First-principles data

| formula | space group | system | functional | calculated smallest valence-to-conduction band gap at the same k-point [eV] | experimental value |
|---|---|---|---|---|---|
| hexagonal BN | - | ε_biax = +1% in the (0001) plane | GW (G₀W₀@PBE) | 4.835 | BN (hexagonal (h-BN), P63/mmc): smallest direct gap = 6.45 eV (film, doped, 300 K, photocurrent excitation spectroscopy) |
| tetragonal Li2 Nb1 O6 Ta1 | P4/m, #83 | - | HSE06 hybrid DFT | 3.732 | - |
| cristobalite-type BAsO4 | I-4 | +1.5% biaxial strain in the (001) plane | HSE06@PBE | 6.677 | - |
| tetragonal Ge1 S4 Si1 | I-4, #82 | ε_biax = -1% in the (001) plane | HSE06@PBE | 3.704 | - |